SevenNet-0 (machine-learned potential) predicts that a neutral Zn vacancy (V_Zn) (next to 2 Ni and 8 Zn) in Zn11NiHf (space group P-1) (26-atom cell, from the pure elements) has a defect formation energy of 0.42 eV.

HSE predicts that TlLa2NaSe2S2 (space group P2/m) has a formation energy from the elements of -1.80 eV per atom.

r2SCAN+rVV10 gives the (11-20) surface of ScCsS2 (space group P6_3/mmc) (7.7 Å film) an ionisation energy of 4.45 eV.

HISS predicts that a Bi dopant on a Pt site (Bi_Pt) (site 4 of 4) in a sheet of Pt4S3Se5 (8.33% Bi) (remark: doubtful) has a theoretical largest spacing between adjacent energy levels near the Fermi level of 0.845 eV.

r²SCAN predicts that the (110) surface of AlNiPdRh (space group F-43m) (6.3 Å film) has a magnetic moment per atom of 0.31 Bohr magnetons per atom.

HISS predicts that the (001) surface of CoRu5Sc6 (space group Immm) (6.7 Å film) has an electronic DOS in a window of about ±0.2 eV centered on the Fermi energy of 0.707 states/eV per atom.

r2SCAN+D3(BJ) gives GaInTi2 (space group P4/mmm) a theoretical energy gap of 0.00 eV.

r²SCAN predicts that an As dopant on a S site (As_S) (6-fold site) in Au2KRbS2 (space group Amm2) (1 in 8) has a substitution energy E_sub of 1.62 eV.

GGA-PBEsol gives Ir4FeIn3O14 (space group R-3m) a formation energy from the elements of -1.12 eV per atom.

r²SCAN gives the (11-20) surface of AlScN2 (space group P3m1) (5.0 Å film) an electron affinity (EA) of 2.23 eV.

As measured, SnSe (Fm-3m) has a volume of 27.27 Å³/atom (diffraction). r2SCANh predicts that rock-salt SnSe (space group Fm-3m) has a volume of 27.1 A^3/atom.

PET-OMat-S (machine-learned potential) predicts that Sc3ZnAl2 (space group P4/mmm) has a formation energy from the elements of -0.44 eV per atom.